{"formula": "ScFe2", "sg": "Fd-3m", "xc": "r²SCAN", "V/N [Å^3/atom]": 14.5, "experiment": "volume = 14.53 Å³/atom (diffraction)"}
{"formula": "NbRu", "sg": "P4/mmm", "xc": "r²SCAN", "E_f [eV atom⁻¹]": -0.21}
{"formula": "Y3AsSe3", "sg": "Pm-3m, #221", "xc": "r²SCAN", "V/N [Å^3/atom]": 27.1}
{"formula": "Ba4Ir3O10", "sg": "Cmce, #64", "xc": "r²SCAN", "modulus of rigidity [GPa]": 48, "E-modulus [GPa]": 126}
{"formula": "Hf3N4", "sg": "Fd-3m", "xc": "r2SCANh", "E_f [eV atom⁻¹]": -1.88}
{"formula": "boron monoselenide (BSe)", "sg": "R-3m, #166", "xc": "HSE", "calculated E_g^dir [eV]": 4.16, "calculated band gap with SOC [eV]": 3.34, "density ρ [g/cm^3]": 4.04, "energy above the convex hull of competing phases [meV/atom]": 20}
{"formula": "dolomite calcium magnesium carbonate", "xc": "r2SCAN+U", "density ρ [g/cm^3]": 2.88, "energy above the convex hull of competing phases [meV/atom]": -6, "experiment": "density = 2.8 g/cm³ (dolomite, specific gravity)"}
{"formula": "Ba3PO2N2H", "sg": "Pnma, #62", "xc": "r²SCAN", "density ρ [g/cm^3]": 5.42, "energy above the convex hull of competing phases [meV/atom]": -43, "cohesion energy [eV atom⁻¹]": 4.85}
{"formula": "copper(III) oxide (Cu2O3)", "sg": "Fdd2, #43", "xc": "r²SCAN", "bulk modulus B [GPa]": 118}
{"formula": "LaYTi2S6", "sg": "P21/m, #11", "case": "spin-unpolarized", "xc": "r²SCAN", "V/N [Å^3/atom]": 20.4}
{"formula": "LuPtAl", "sg": "Pnma, #62", "xc": "r²SCAN", "V/N [Å^3/atom]": 18.7}
{"formula": "Sr5Co2N4", "sg": "P4/ncc, #130", "xc": "r²SCAN", "V/N [Å^3/atom]": 21.1, "experiment": "volume = 21.27 Å³/atom (295 K, diffraction)"}
{"formula": "KSn30TcSe32", "sg": "P1, #1", "xc": "r2SCAN+rVV10", "density ρ [g/cm^3]": 5.95, "cohesion energy [eV atom⁻¹]": 3.57}
{"formula": "K24Ir8O33", "sg": "Fmm2", "xc": "r2SCANh", "V/N [Å^3/atom]": 17.5}
{"formula": "Tb19As7Se18", "sg": "P1, #1", "xc": "r2SCAN+rVV10", "density ρ [g/cm^3]": 6.80, "energy above the convex hull of competing phases [meV/atom]": 27}
{"formula": "Sc2GeO5", "sg": "Pnnm", "case": "(110) surface", "xc": "r²SCAN", "specific surface energy [J m-2]": 0.88}
{"formula": "CaLa2Ga", "sg": "P4/mmm, #123", "xc": "r²SCAN", "density ρ [g/cm^3]": 5.28, "energy above the convex hull of competing phases [meV/atom]": 158, "cohesion energy [eV atom⁻¹]": 3.43, "D(E_F) [per eV per atom]": 0.91}
{"formula": "CaCrO3", "sg": "Pnma, #62", "xc": "r²SCAN", "bulk modulus B [GPa]": 196, "experiment": "bulk modulus = 189 GPa (perovskite, 298 K, high-pressure x-ray diffraction)"}
{"formula": "Bi4W2TeO15", "sg": "C2/c, #15", "xc": "r2SCANh", "V/N [Å^3/atom]": 13.3}
{"formula": "BeIn2SiO6", "sg": "C2", "xc": "r²SCAN", "net magnetic moment μ [Bohr magnetons per atom]": 0.00}
{"formula": "copper thiophosphate (Cu3PS4)", "sg": "I-42m, #121", "xc": "r²SCAN", "density ρ [g/cm^3]": 4.23, "energy above the convex hull of competing phases [meV/atom]": 6, "cohesion energy [eV atom⁻¹]": 3.73}
{"formula": "Ag2BeSiSe2S2", "sg": "Pc, #7", "xc": "r2SCAN+rVV10, without spin-orbit coupling, over all directions", "electron effective mass m* [m_0]": 0.23}
{"formula": "Ni2As", "sg": "Cmc21", "xc": "r²SCAN", "bulk modulus B [GPa]": 168}
{"formula": "BeGa2GeAs4", "sg": "I-42m, #121", "xc": "HSE", "calculated E_g^dir [eV]": 1.68, "calculated band gap with SOC [eV]": 1.24}
{"formula": "Cd2In2Se5", "sg": "C2, #5", "xc": "r2SCAN+rVV10", "E_f [eV atom⁻¹]": -0.70}
{"formula": "GaBAs2", "sg": "I-42d, #122", "xc": "G₀W₀@r2SCAN (with r2SCAN's spin-orbit coupling added)", "calculated minimum direct band gap (G0W0+SOC) [eV]": 1.71, "calculated minimum direct gap minus fundamental gap from G0W0 with spin-orbit coupling [eV]": 0.12}
{"formula": "LiMgHf2B6", "sg": "P21/m, #11", "xc": "r²SCAN", "E_f [eV atom⁻¹]": -0.70}
{"formula": "Y2TeO6", "sg": "P42/mnm, #136", "xc": "HSE", "calculated E_g^dir [eV]": 4.74}
{"formula": "Mg2TeSe", "sg": "I-42d", "xc": "the study of doping limits (r2SCAN+rVV10, against HSE06's band edges)", "Fermi-level limit for hole doping, measured upward from the top of the valence band [eV]": 0.38, "n-type Fermi-level limit below E_C [eV]": -0.39, "larger of the n-type and p-type doping limits [eV]": 0.38}
{"formula": "PbZnO2", "sg": "P3121, #152", "xc": "r²SCAN", "V/N [Å^3/atom]": 16.0}
{"formula": "(01-11) NiTe3 surface", "sg": "P-3m1, #164", "case": "spin-unpolarized", "xc": "r2SCAN+rVV10", "specific surface energy [J m-2]": 0.40}
{"formula": "Tl2Ge3S4", "sg": "P-3m1, #164", "case": "orbitals: Ge S Tl", "xc": "r2SCAN+rVV10", "calculated offset of the lowest direct gap above the band gap E_g in a free-standing single layer [eV]": 0.19, "monolayer ionization potential [eV]": 3.62, "work function difference ΔΦ between the two faces of a free-standing layer [eV]": 0.00, "calculated bandgap difference ΔE_g (isolated layer minus bulk crystal) [eV]": 0.35, "total magnetic moment per area of an isolated single layer [μB per nm²]": 0}